Simulation summary

Q: What does vdW-DF-C09 give for RbMgBiCl6 (P312) (at 3 GPa)?
A: The calculated lowest direct bandgap is 3.748 eV.

Q: What does HSE06 give for MgSe2 (R-3m)?
A: The calculated lowest direct bandgap is 0.885 eV.

Task: estimate the PBEsol result for tetragonal GeO$_{4}$Zr (I4$_{1}$/a) (+6.75% shear strain between [100] and [001]).
Answer: calculated lowest direct bandgap 3.915 eV

Task: estimate the TASK result for monoclinic O$_{4}$WZn (+2% uniaxial strain along [001]).
Answer: calculated lowest direct bandgap 3.775 eV

Q: What does HSE06 give for monoclinic rubidium lead iodide (Rb$_{2}$PbI$_{4}$) (C2/m)?
A: The calculated lowest direct bandgap is 3.348 eV.

Task: estimate the MVS result for rhombohedral Rb$_{3}$SeTaTe$_{3}$ (R3m).
Answer: calculated lowest direct bandgap 2.098 eV

Task: estimate the B3PW91 result for orthorhombic calcium nitride (CaN$_{6}$) (Fddd) (-2.4% biaxial strain in the (100) plane).
Answer: calculated lowest direct bandgap 5.005 eV

Q: What does HSE06 give for triclinic gallium selenide (GaSe$_{2}$) (P1) (+0.8% uniaxial strain along [100])?
A: The calculated lowest direct bandgap is 1.547 eV and the m$_{h}$* (harmonic average over directions) is 0.846 m0.

Task: estimate the PBE0 result for orthorhombic CoPS (Pmn2$_{1}$).
Answer: calculated lowest direct bandgap 2.479 eV and median of the energy distribution of optical transitions 5.071 eV

Q: What does HSE06 give for trigonal Al$_{3}$As$_{4}$In$_{3}$P$_{2}$ (P3m1)?
A: The calculated lowest direct bandgap is 1.352 eV and the median of the energy distribution of optical transitions is 4.811 eV.

Q: What does r2SCAN+rVV10 give for trigonal SeSn$_{2}$Te$_{3}$Zn$_{2}$ (P3m1)?
A: The calculated lowest direct bandgap is 1.003 eV.

Q: What does TASK give for rhombohedral Be$_{4}$Hg$_{3}$S$_{6}$Se (R3m)?
A: The calculated lowest direct bandgap is 1.087 eV.

Q: What does vdW-DF3-opt2 give for C7H7IN2O (P-1)?
A: The calculated lowest direct bandgap is 1.860 eV.

Q: What does HSE06 give for Sc2GeO4 (Fd-3m)?
A: The calculated lowest direct bandgap is 3.563 eV.

Task: estimate the GW (G0W0@PBE) result for La2ZnPtO6 (R-3).
Answer: calculated lowest direct bandgap 3.180 eV

Task: estimate the HSE06 result for monoclinic tin platinum oxide (SnPtO$_{4}$) (P2/m).
Answer: calculated lowest direct bandgap 1.918 eV

Q: What does GW (G0W0@HSE06) give for monoclinic magnesium silver aluminum selenide (MgAgAlSe$_{3}$) (Cm) (-3% uniaxial strain along [010], other dimensions held)?
A: The calculated lowest direct bandgap is 2.536 eV.

Task: estimate the B3LYP result for La4SnPbO10 (P2/m) (+1.5% uniaxial strain along [010]).
Answer: calculated lowest direct bandgap 3.049 eV

Task: estimate the PBE0 result for rhombohedral strontium magnesium tantalum oxide (SrMg$_{2}$Ta$_{2}$O$_{8}$) (R3m).
Answer: calculated lowest direct bandgap 5.750 eV

Task: estimate the r2SCANh result for rhombohedral AsGaSZn (R3m) (+1.6% biaxial strain in the (0001) plane).
Answer: calculated lowest direct bandgap 1.874 eV

Task: estimate the MVS result for tetragonal cesium rubidium platinum hydride (CsRbPtH$_{4}$) (I-4m2) (+1% uniaxial strain along [100]).
Answer: calculated lowest direct bandgap 3.161 eV

Q: What does HSE06 give for orthorhombic lead zirconium oxide (PbZrO$_{3}$) (Amm2) (+0.75% uniaxial strain along [001])?
A: The calculated lowest direct bandgap is 4.027 eV, the m$_{h}$* (harmonic average over directions) is 0.572 m0, the E$_{strained}$ − E$_{unstrained}$ is 0.363 meV atom⁻¹ and the σ$_{uniaxial}$ (tensile > 0) is 1.053 GPa.

Task: estimate the HSE06 result for tetragonal AgGeInTe$_{4}$Zn (I-4).
Answer: calculated lowest direct bandgap 1.785 eV

Q: What does r2SCAN give for Nb2Sn3Se10 (C2/m) (remark: doubtful: the gap is so narrow that the bands may be crossed or inverted)?
A: The calculated lowest direct bandgap is 0.219 eV.

Task: estimate the LDA result for tetragonal strontium oxide (SrO$_{2}$) (I4/mmm) (+1% uniaxial strain along [100]).
Answer: calculated lowest direct bandgap 2.542 eV

Task: estimate the r2SCAN result for rhombohedral Nb-V-Ru-Pb compound NbVRu$_{3}$Pb$_{2}$ (R3m) (remark: doubtful: the gap is so narrow that the bands may be crossed or inverted).
Answer: calculated lowest direct bandgap 0.652 eV

Task: estimate the HSE06 result for cubic Ag$_{15}$Cl$_{3}$P$_{4}$S$_{16}$ (I-43d) (-3% biaxial strain in the (110) plane).
Answer: calculated lowest direct bandgap 2.566 eV, E$_{strained}$ − E$_{unstrained}$ 6.346 meV atom⁻¹ and ⟨σ$_{∥}$⟩ (tension positive) -1.491 GPa

Q: What does HSE06+D3(BJ) give for triclinic C$_{20}$H$_{14}$F$_{4}$O$_{4}$ (P-1) (at 2 GPa)?
A: The calculated lowest direct bandgap is 3.485 eV.

Q: What does HSE06 give for Au4Ga4TeSe7 (Pm)?
A: The calculated lowest direct bandgap is 1.918 eV.

Measurements on unstrained GaSe (P63/mmc) find a smallest direct gap of 1.97 eV (powder, diffuse reflectance).
Task: estimate the SCAN0 result for 2H beta-GaSe (+2% uniaxial strain along [11-20]).
Answer: calculated lowest direct bandgap 2.573 eV

Measurements on MgMoO4 (C2/m) find an optical gap of 4.97 eV (the energy at which the edge's Urbach tails converge, from 100 to 500 K, by optical absorption, on a single crystal).
Task: estimate the PBEsol result for beta-MgMoO$_{4}$ (C2/m) (-1.5% biaxial strain in the (001) plane).
Answer: calculated lowest direct bandgap 3.640 eV

Q: What does HSE06 give for Cu5InF8 (C2/m)?
A: The calculated lowest direct bandgap is 2.080 eV.